Compound & Space group & Case & Theory & Remark & Result & lab value \\
\hline
In₅P₄As & I-4, No. 82 & (100) face, 14.0 Å thin film & AM05 & - & theoretical band gap 1.0 eV & - \\
intermetallic Pt₈ZrSn₇ & C2/m, No. 12 & dopants close together & HSE06 hybrid DFT & - & density of states within about 0.4 eV of the Fermi level 0.300 states/eV per atom & - \\
NbHfSeTe₃ & Pm, No. 6 & neutral Nb vacancy, calculated in a cell of 24 atoms & rVV10 & - & density of states within about 0.4 eV of the Fermi level 0.531 states/eV per atom & - \\
Nb2C & Pnma & (010) surface, 4.6 Å film & DFT (PBEsol) & - & density of states within about 0.2 eV of the Fermi level 0.598 states/eV per atom & - \\
BaTiO3 & Amm2 & Na substituting for Ti, 1 in 8 & DFT (PBEsol) & doubtful: the moment doesn't fit the electron count, so bands are partly filled on this k-mesh & net spin moment of the cell 1.463 μB; largest spin moment on one atom 0.197 μB & - \\
intermetallic Ti₂TaMo₂ & R-3m, No. 166 & (0001) face, 4.6 Å thin film & LDA (VWN) & - & density of states within about 0.2 eV of the Fermi level 1.018 states/eV per atom & - \\
BaRu2BP & I4mm & - & HSEsol & - & density of states within about 0.4 eV of the Fermi level 0.196 states/eV per atom & - \\
barium bismuth niobium oxide (Ba₂BiNbO₆) & I4/m, No. 87 & Zr replacing Nb, 1 out of 4 & rVV10 & doubtful: it includes the strain energy of another functional's geometry & substitution energy -0.7 eV & - \\
strontium platinum zinc antimonide (SrPt₄ZnSb) & P-1, No. 2 & neutral Zn vacancy, pure-element reservoirs, 42-atom supercell & PET-OMat-S (machine-learned potential) & - & defect formation energy 1.3 eV & - \\
ZnCePO & R-3m, No. 166 & - & DFT (PBEsol) & - & density of states within about 0.4 eV of the Fermi level 1.549 states/eV per atom; spin polarisation near the Fermi level 71.35 %; largest spin moment on one atom 0.753 μB & - \\
intermetallic CsRbPb₂Bi₂ & Imm2, No. 44 & - & HSE06 hybrid DFT & - & theoretical smallest direct gap 1.077 eV & - \\
magnesium zinc oxide (MgZn₃O₄) & Pmmm, No. 47 & - & HSE06 hybrid DFT & - & theoretical band gap 3.1 eV & MgZn3O4 (alloy, P63mc): band gap 3.83 eV (film, optical absorption) \\
In3GaAsSb3 & R3m & (11-20) surface, 11.2 Å film & r2SCAN+D3(BJ) & doubtful: it includes the strain energy of another functional's geometry & surface energy 0.6 J/m² & - \\
Li₃HTeO₄ & P2₁/m, No. 11 & - & rVV10 & - & theoretical widest gap near the Fermi level 3.473 eV; theoretical gap between filled and empty levels 3.473 eV & - \\
lithium hexafluorostannate (Li₂SnF₆) & P4₂/mnm, No. 136 & neutral F vacancy (site 1 of 2), pure-element reservoirs, 36-atom supercell & SevenNet-l3i5 (machine-learned potential) & - & defect formation energy 4.2 eV & - \\
ZrHfCN & P4mm, No. 99 & neutral N vacancy (next to 2 Hf and 4 Zr), calculated in a cell of 48 atoms & DFT (PBEsol) & - & density of states within about 0.4 eV of the Fermi level 0.229 states/eV per atom & - \\
SnPb₂SeTe₂ & P3m1, No. 156 & - & r2SCAN meta-GGA & - & volume 32 Å³ per atom & - \\
intermetallic Ti₅In₄Ga & P4/mmm, No. 123 & - & DFT (PBEsol) & - & elastic constant C33 166.4 GPa; elastic constant C44 91.14 GPa; Poisson's ratio (Hill average) 0.263; longitudinal speed of sound in a polycrystal 5.245 km/s; transverse speed of sound in a polycrystal 2.975 km/s; elastic Debye temperature 377.6 K & - \\
Fe5PtPdNi3 & Amm2 & (010) surface, 3.6 Å film & SOGGA & doubtful & spin polarisation near the Fermi level -56.51 % & - \\
IrSbAs & P2₁/c, No. 14 & (001) face, 8.8 Å thin film & HSE06 hybrid DFT & - & work function 4.8 eV & - \\
rubidium sodium tungsten oxide (Rb₃NaW₂O₈) & P-3m1, No. 164 & P replacing O (2-fold site), 1 out of 16 & DFT (PBEsol) & - & substitution energy 5.3 eV & - \\
intermetallic Ta₂TiVFe₂ & C2/m, No. 12 & - & HISS & - & volume 14 Å³ per atom & - \\
CdHg4SSe4 & Imm2 & (010) surface, 4.3 Å film & DFT-LDA & - & electron affinity 4.1 eV & - \\
intermetallic BaNi₃ & R-3m, No. 166 & (11-20) face, 6.1 Å thin film & SevenNet-l3i5 (machine-learned potential) & - & surface energy 0.9 J/m² & - \\